DFT results

tetragonal Mg2CdO3 [I-4m2], neutral point defect Cd_i, 30-atom cell by HSE06@PBE (remark: doubtful) => calculated widest gap near the Fermi level 1.618 eV
trigonal Al2GaN3 [P3m1], neutral point defect V_N (next to 1 Al and 3 Ga), 24-atom cell by PBEsol => calculated widest gap near the Fermi level 1.693 eV, calculated gap between filled and empty levels 0.000 eV [observed: Al2GaN3 (alloy, P63mc): band gap = 4.87 eV (film, optical transmittance and reflectance)]
tetragonal silicon(IV) oxide [I-4m2], neutral point defect V_O (site 1 of 3), 30-atom cell by PBE0@PBE => calculated widest gap near the Fermi level 7.087 eV, calculated gap between filled and empty levels 7.087 eV [observed: undoped SiO2 (amorphous, fused silica): band gap = 8.9 eV]
monoclinic SnGeSiN4 [P2_1/m], point defect B_Ge, 25% B by r2SCAN+rVV10 => calculated widest gap near the Fermi level 1.818 eV, calculated gap between filled and empty levels 0.071 eV
SnSi5C6 [P3m1] by PBE0 (remark: doubtful: the step to a band edge, which was taken from another method's bands, may not hold here) => calculated widest gap near the Fermi level 1.897 eV, calculated gap between filled and empty levels 1.897 eV
Na3Ag2Cl5 [C2/m] by PBEsol => calculated widest gap near the Fermi level 2.475 eV, calculated gap between filled and empty levels 2.475 eV
CsVBr3 [P63/mmc], neutral Cs vacancy, 30-atom cell by HSE06 (remark: not the ground state) => calculated widest gap near the Fermi level 2.524 eV, calculated gap between filled and empty levels 0.122 eV, net spin moment of the cell 17 μB, largest spin moment on one atom 2.539 μB
tetragonal ordered Ge0.5Si0.5O2 [P-42_1m] by revPBE+D3(BJ) => calculated widest gap near the Fermi level 2.682 eV, calculated gap between filled and empty levels 2.682 eV
monoclinic Nb2ZrCaO8 [C2] by HSE06@PBE => calculated widest gap near the Fermi level 5.148 eV, calculated gap between filled and empty levels 5.148 eV
InGaAlN3 [P3m1], neutral Ga interstitial, 36-atom cell by LDA => calculated widest gap near the Fermi level 0.296 eV, calculated gap between filled and empty levels 0.000 eV
triclinic SbTiNbO6 [P-1] by HSE03 => calculated widest gap near the Fermi level 3.171 eV, calculated gap between filled and empty levels 3.171 eV
tetragonal ordered Sn0.5Si0.5O2 [P-42_1m] by HSE06 => calculated widest gap near the Fermi level 3.857 eV, calculated gap between filled and empty levels 3.857 eV
tetragonal rubidium bromide [P4/mmm], point defect Se_Br, under +1% of biaxial strain in the (001) plane, 25% Se by LDA => calculated widest gap near the Fermi level 3.025 eV, calculated gap between filled and empty levels 0.000 eV [observed: undoped RbBr (Fm-3m): band gap = 7.7 eV (single crystal)]
ZnSiO3 [C2/m] by LDA => calculated widest gap near the Fermi level 2.779 eV, calculated gap between filled and empty levels 2.779 eV
tetragonal potassium hexafluoroniobate(V) [P4_2/mcm] by PBE => calculated widest gap near the Fermi level 5.443 eV, calculated gap between filled and empty levels 5.443 eV
trigonal Zn2MgO3 [P3m1], neutral point defect O_i, 36-atom cell by PBEsol => calculated widest gap near the Fermi level 1.227 eV, calculated gap between filled and empty levels 1.227 eV [observed: Zn2MgO3 (alloy, P63mc): band gap = 3.99 eV (film, optical transmission)]
cubic Al4CdZnO8 [F-43m], neutral point defect V_O (next to 3 Al and 1 Cd), 28-atom cell by HSE06@PBE => calculated widest gap near the Fermi level 2.743 eV, calculated gap between filled and empty levels 2.743 eV
trigonal GeSi5 [P-3m1], neutral point defect Ge_Si (site 1 of 5), 48-atom cell by B3LYP (remark: doubtful) => calculated widest gap near the Fermi level 1.855 eV, calculated gap between filled and empty levels 1.855 eV
Sc2TaNbO8 [P2], neutral O vacancy (site 3 of 4), 24-atom cell by r2SCANh => calculated widest gap near the Fermi level 3.438 eV, calculated gap between filled and empty levels 1.417 eV
trigonal TiSiC2 [P3m1], under -1.5% of biaxial strain in the (0001) plane (on the ordered crystal's own axes) by B3LYP => calculated widest gap near the Fermi level 2.316 eV, calculated gap between filled and empty levels 2.316 eV
tetragonal lanthanum copper oxysulfide [P4/nmm], neutral point defect V_La, 32-atom cell by PBE+D3 => calculated widest gap near the Fermi level 2.247 eV, calculated gap between filled and empty levels 0.000 eV [observed: undoped LaCuOS (ZrCuSiAs type, P4/nmm): band gap = 3.1 eV]
rhombohedral ordered Ga0.5Al1.5O3 [R3], point defect Pb_Al (site 2 of 3), 1 in 12 by LDA (remark: doubtful) => calculated widest gap near the Fermi level 1.965 eV [observed: Ga0.5Al1.5O3 (alloy, R-3c): band gap = 7.88 eV (film, XPS energy-loss onset)]
rhombohedral BiSbSe2Te [R3m], point defect As_Te, 25% As by PBE+D3(BJ) => calculated widest gap near the Fermi level 0.260 eV, calculated gap between filled and empty levels 0.000 eV [observed: undoped BiSbSe2Te (alloy, R-3m): band gap = 0.16 eV (300 K, onset of infrared transmittance)]
BaSeS [Cc] by rSCAN => calculated widest gap near the Fermi level 1.323 eV, calculated gap between filled and empty levels 1.323 eV